{"formula": "tantalum disilicide", "sg": "I4/mmm", "xc": "HSE06 hybrid DFT", "theoretical energy gap [eV]": 0.00, "experiment": "TaSi2 (P6222): band gap = 0 eV (a metal, no gap)"}
{"formula": "Ti2Se3", "sg": "P-31c", "case": "neutral titanium monovacancy (site 2 of 3), Ti-rich environment, 40 atoms per supercell", "xc": "r2SCAN meta-GGA", "formation enthalpy [eV]": 1.80}
{"formula": "RbKCa2Sb2", "sg": "P4mm", "case": "neutral rubidium on the potassium site, calculated in a cell of 24 atoms", "xc": "HSE06 hybrid DFT", "theoretical max. energy gap near E_F [eV]": 2.123, "theoretical energy gap between occupied and unoccupied states [eV]": 2.123}
{"formula": "La2AsSb", "sg": "P63/mmc", "xc": "MACE-MPA-0 (machine-learned potential)", "formation energy [eV atom⁻¹]": -1.35}
{"formula": "Sr2SbBr", "sg": "R-3m", "xc": "DFT (PBEsol)", "formation energy [eV atom⁻¹]": -1.51}
{"formula": "Y4Mn3Re3Ni2Si8", "sg": "I-42m", "xc": "DFT (PBEsol)", "magnetization M [μB/atom]": 0.24}
{"formula": "SnSi9", "sg": "I-4", "case": "neutral silicon self-interstitial, calculated in a cell of 30 atoms", "xc": "HSE06 hybrid DFT", "remark": "doubtful", "total spin moment m_s of the cell [Bohr magnetons]": 0.000}
{"formula": "Ca3InGa", "case": "(001) surface slab, t_film ≈ 8 Å, surface ∥ parent {110}_tet, Y replacing the outermost Ca", "xc": "HSE06 hybrid DFT", "remark": "doubtful", "density of states within about 0.2 eV of the Fermi energy [states/eV per atom]": 0.749}
{"formula": "ScPd2AgGa2(10-10) slab", "sg": "P-3m1", "case": "7.6-Å-thick slab", "xc": "HISS", "work function Φ [eV]": 4.58}
{"formula": "Zr2WSi2", "sg": "P4/mbm", "case": "neutral zirconium monovacancy, calculated in a cell of 30 atoms", "xc": "r2SCAN meta-GGA", "density of states within about 0.4 eV of the Fermi energy [states/eV per atom]": 0.420}
{"formula": "SrCaSi(110) slab", "sg": "F-43m", "case": "5.2-Å-thick slab", "xc": "HSE06 hybrid DFT", "average nearest-neighbor distance ⟨d_NN⟩ [Å]": 3.005, "distance between the top and bottom atomic planes of the slab [Å]": 3.017, "closest atom–atom distance [Å]": 2.933}
{"formula": "HfAsP(100) slab", "sg": "P4/nmm", "case": "14.3-Å-thick slab", "xc": "DFT-LDA", "work function Φ [eV]": 4.62}
{"formula": "TaNbSn(100) slab", "sg": "I4mm", "case": "7.0-Å-thick slab", "xc": "DFT-LDA", "work function Φ [eV]": 4.22}
{"formula": "Mn4FeNi15", "sg": "P4/mmm", "xc": "BEEF-vdW", "remark": "doubtful: it includes the strain energy of another functional's geometry", "formation energy [eV atom⁻¹]": -0.10}
{"formula": "ScPt5Zn4(110) slab", "sg": "P4/mmm", "case": "6.1-Å-thick slab", "xc": "HSE06 hybrid DFT", "remark": "doubtful", "density of states within about 0.2 eV of the Fermi energy [states/eV per atom]": 0.284}
{"formula": "Ta4W3Ir", "sg": "Pmmm", "case": "niobium substitutional on tantalum (next to 2 Ir and 6 W), on 1 of 16 sublattice sites", "xc": "vdW-DF-C09", "density of states within about 0.4 eV of the Fermi energy [states/eV per atom]": 0.530}
{"formula": "Zn4CdIn3Ga4", "sg": "I4mm", "xc": "r2SCAN+D3(BJ)-ATM", "formation energy [eV atom⁻¹]": 0.08}
{"formula": "CsMgTlCl6", "sg": "P312", "xc": "r2SCAN meta-GGA", "CBM effective mass [m_e]": 1.20}
{"formula": "SrAgGa6", "sg": "P4/mmm", "xc": "HSE12s", "atomic volume [Å^3/atom]": 20.7}
{"formula": "A15 iron(001) slab", "case": "7.2-Å-thick slab", "xc": "r2SCAN meta-GGA", "work function Φ [eV]": 3.81, "experiment": "Fe (Im-3m): work function = 4.67 eV ((001) face)"}
{"formula": "InAlAsSb", "sg": "Cm", "xc": "r2SCAN meta-GGA", "lattice constant a [Å]": 28.32, "unit cell dimension b [Å]": 4.332, "c-axis length [Å]": 7.516}
{"formula": "MgHgSi2As4", "sg": "I-4", "case": "tin substitutional on arsenic, on 1 of 20 sublattice sites", "xc": "MS-PBEl", "remark": "doubtful: it includes the strain energy of another functional's geometry", "energy of substitution [eV]": 1.61}
{"formula": "RhGa4Al", "sg": "I4/mcm", "case": "tin substitutional on aluminum, on 1 of 4 sublattice sites", "xc": "r2SCAN meta-GGA", "relative change in volume per atom [%]": 2.701}
{"formula": "RbBrF6", "sg": "R-3m", "case": "(11-20) surface, 7.8 Å film", "xc": "DFT (PBEsol)", "ionization energy [eV]": 8.51}
{"formula": "Rb2LiVS4", "sg": "Fddd", "case": "titanium substitutional on vanadium, on 1 of 4 sublattice sites", "xc": "HLE17", "maximum local spin moment [Bohr magnetons]": 0.170}
{"formula": "InAlPSb", "sg": "Pmc21", "case": "neutral aluminum monovacancy, 32-atom simulation cell, with respect to the elemental phases", "xc": "r2SCAN meta-GGA", "remark": "doubtful", "formation enthalpy [eV]": 3.27}
{"formula": "K2HN3C3O3", "sg": "Cmcm", "xc": "HSE06 hybrid DFT", "theoretical max. energy gap near E_F [eV]": 5.982, "theoretical energy gap between occupied and unoccupied states [eV]": 5.982, "experiment": "optical gap = 4.94 eV (UV absorption cut-off edge)"}
{"formula": "Ba2MgAl7", "sg": "P-4m2", "case": "neutral barium monovacancy, calculated in a cell of 30 atoms", "xc": "r2SCAN meta-GGA", "avg. 1NN radial relaxation around the defect (+ outward, − inward) [Å]": -0.038, "max. displacement of host atoms [Å]": 0.068}
{"formula": "LaCoC2(010) slab", "sg": "Amm2", "case": "11.3-Å-thick slab", "xc": "r2SCAN+rVV10", "density of states within about 0.2 eV of the Fermi energy [states/eV per atom]": 0.267}
{"formula": "Hf2TiNi", "sg": "P4/mmm", "case": "(110) surface, 4.4 Å film", "xc": "r2SCAN meta-GGA", "average nearest-neighbor distance ⟨d_NN⟩ [Å]": 2.557, "distance between the top and bottom atomic planes of the slab [Å]": 2.259, "closest atom–atom distance [Å]": 2.501}
{"formula": "Mo2Ru3Ni", "sg": "P3m1", "xc": "r2SCAN meta-GGA", "formation energy [eV atom⁻¹]": 0.13}
{"formula": "bismuth cobaltite(100) slab", "sg": "Pnma", "case": "10.9-Å-thick slab", "xc": "HSE12+SOC", "remark": "doubtful: it includes the strain energy of another functional's geometry", "surface energy per unit area [J/m2]": 0.98}